DFT results

1:2 ordered perovskite Ba₃MgNb₂O₉, neutral V_O center (next to 1 Mg and 1 Nb), 30-atom host supercell, chemical potentials taken from the elemental phases
functional: DFT (PBEsol)
remark: doubtful
formation energy: 6.2 eV

PbZnO₂ [P4mm], 2D sheet, 2-layer
functional: DFT (r2SCAN)
hole mass (harmonic mean over directions): 0.547 m_e

MoAlB MAB phase, (001) surface, 7.7 Å thin film
functional: DFT (LDA)
density of states within about 0.2 eV of the Fermi level: 0.505 states/eV per atom

AlAg [P4/mmm]
functional: DFT (PBEsol)
resistivity times mean free path, ρλ (along c): 8.318 10⁻¹⁶ Ω m²
energy of mixing from Al and Ag in the Fm-3m structure: -38.00 meV/atom

21R-SiC [R3m], B_C center (site 1 of 7), 14.3% B doping
functional: RPBE
remark: doubtful
net spin moment of the cell: 0.117 μB
largest spin moment on one atom: 0.059 μB

NbWMo2S8 [Pmm2], V substituting for Mo (site 1 of 2), 1 in 4
functional: rev-vdW-DF2
remark: doubtful
density of states within about 0.4 eV of the Fermi level: 0.314 states/eV per atom

ordered SnS₁.₅Se₀.₅ [Imm2], neutral V_Se center, 24-atom host supercell, chemical potentials taken from the elemental phases
functional: PET-OMat-S (machine-learned potential)
formation energy: 1.2 eV

SnPtS₂Se₂ [Pm], neutral V_Se center (site 2 of 4), 24-site supercell
functional: PBE+D3(BJ)
mean outward shift of the defect site's first shell of neighbours: -0.034 Å
largest shift of a host atom: 0.690 Å

CuSe [Pmmn], 2D sheet, 3-layer
functional: DFT (LDA)
cleavage energy: 0.3 J/m²

ilmenite CdTiO₃ [R3̄]
functional: DFT (LDA)
volume: 11 Å³ per atom
lab value: volume = 11.85 Å³/atom (diffraction)

CsP₄F₁₃ [I4̄], neutral V_F center (site 3 of 4), 36-site supercell
functional: DFT (PBE)
remark: doubtful
net spin moment of the cell: 0.333 μB
largest spin moment on one atom: 0.017 μB

ordered Ga₀.₅Al₀.₅P, thin (112̄0)-oriented layer, roughly 8 Å in thickness, a {110} face of the cubic parent, outermost phosphorus substituted with antimony
functional: vdW-DF
ionization energy: 4.1 eV

Ti₂CN [R3̄m]
functional: PET-OMat-S (machine-learned potential)
formation energy: -1.4 eV per atom

La₂CuO₄ [Fmmm]
functional: PBE+U
volume: 15 Å³ per atom
lab value: volume = 13.65 Å³/atom (diffraction)

GaAlNAs [P3m1], C_N center, 1/9 substitution
functional: PBE+D3
density of states within about 0.4 eV of the Fermi level: 0.112 states/eV per atom

PdS₂, neutral S_Pd center in a sheet, 24-site supercell
functional: DFT (r2SCAN)
height between the outermost atoms: 1.611 Å
mean outward shift of the defect site's first shell of neighbours: 0.107 Å
largest shift of a host atom: 0.185 Å

NaLiI₆O₁₆ [P4̄]
functional: vdW-DF
remark: doubtful
hole mass (harmonic mean over directions): 5.927 m_e

Cu₅PdP₂As₂ [Fmm2]
functional: DFT (PBE)
calculated band gap: 0.0 eV

Nb₂O₅ [Pmmn], (010) surface, 19.3 Å thin film
functional: DFT (PBE)
ionization energy: 5.8 eV
lab value: Nb2O5 (phase not stated): ionisation energy = 7.79 eV

Sb2Te3 [R-3m], sheet, 3 layers
functional: HSE06+D3(BJ)
electron affinity: 4.3 eV

Sn₃GeTe₂S₂Se₄, 2D sheet
functional: DFT (r2SCAN)
remark: doubtful
work function: 5.1 eV

NbMoSe₄ [P6̄m2], vanadium dopant on a Mo site, 1/4 substitution
functional: PBE+D3(BJ)
remark: doubtful
density of states within about 0.4 eV of the Fermi level: 0.527 states/eV per atom

CrFe₂ [P3̄m1], (101̄0) surface, 13.7 Å thin film
functional: RPBE
remark: doubtful: it includes the strain energy of another functional's geometry
surface energy: 2.6 J/m²

SnPb2Ge3 [I-4m2], (100) surface, 9.0 Å film
functional: PET-OMat-S (machine-learned potential)
surface energy: 0.5 J/m²

InGa₂Al₃N₆ [P3m1], neutral V_Al center (site 3 of 3), 36-atom host supercell, chemical potentials taken from the elemental phases
functional: SevenNet-0 (machine-learned potential)
formation energy: 8.5 eV

ordered Hf₀.₅Zr₀.₅O₂ [Pmmn]
functional: DFT (PBEsol)
lattice constant a: 3.573 Å
lattice constant b: 3.573 Å
lattice constant c: 10.31 Å

Ga₂AlInAs₂BiSb [Pm]
functional: DFT (PBEsol)
formation energy: -0.1 eV per atom

VSnS₄ [P2/m]
functional: SevenNet-0 (machine-learned potential)
remark: doubtful: it includes the strain energy of another functional's geometry
formation energy: -0.6 eV per atom

Sr₂Pb₃ [P4/mbm], (100) surface, 12.6 Å thin film
functional: DFT (PBE)
mean distance to the nearest neighbour: 3.272 Å
distance between the film's outermost nuclei: 11.05 Å
shortest distance between two atoms: 3.114 Å

lautite (CuAsS) [Pnma]
functional: DFT (LDA)
remark: doubtful: it includes the strain energy of another functional's geometry
formation energy: -0.2 eV per atom
lab value: formation enthalpy = -64.11 kJ/mol (298 K, EMF with Cu+ solid electrolyte)

ScTaO4 [I41md]
functional: MACE-MPA-0 (machine-learned potential)
shear modulus (Hill average): 87.18 GPa
Young's modulus (Hill average): 227.1 GPa
elastic constant C11: 391.3 GPa
elastic constant C12: 25.06 GPa
elastic constant C13: 125.5 GPa
elastic constant C33: 410.8 GPa

Hf2TiNb3N6 [P3m1]
functional: PET-MAD-S 1.6 (machine-learned potential)
shear modulus (Hill average): 186.7 GPa
Young's modulus (Hill average): 448.4 GPa
elastic constant C11: 513.0 GPa
elastic constant C12: 151.2 GPa
elastic constant C13: 83.01 GPa
elastic constant C33: 588.6 GPa